In experiments on unstrained ZnTe (F-43m), the band gap is 2.26 eV (298 K). With LAK, we obtain for cubic ZnTe in F-43m, #216 (-3.6% biaxial strain in the (001) plane, other dimensions held) a theoretical smallest direct gap of 2.117 eV. When Ga0.25Al0.75N (alloy, wurtzite, P63mc) is measured, the band gap is 5.25 eV (film, 300 K, deep-UV photoluminescence). Calculations on tetragonal ordered Ga$_{0.25}$Al$_{0.75}$N in I-42m, #121 with HSE06@PBE yield a theoretical smallest direct gap of 4.672 eV. Calculations on calcite-type ScBO$_{3}$ with PBEsol yield a theoretical smallest direct gap of 4.231 eV. Calculations on antifluorite Na2Se in Fm-3m (+3% biaxial strain in the (001) plane) with HSE06@PBE yield a theoretical smallest direct gap of 2.744 eV. Calculations on tetragonal ScGaAl$_{2}$N$_{4}$ in P4mm, #99 (+1% uniaxial strain along [001]) with PBE yield a theoretical smallest direct gap of 0.735 eV. Calculations on trigonal Mg$_{3}$Sb$_{2}$ in P-3m1, #164 (at 1 GPa) with HSE06@PBE yield a theoretical smallest direct gap of 1.753 eV. Calculations on In4P3Bi in I-42m with HSEsol yield a theoretical smallest direct gap of 0.412 eV. With PBEsol, we obtain for rhombohedral NaTlO$_{2}$ in R-3m, #166 a theoretical smallest direct gap of 0.735 eV.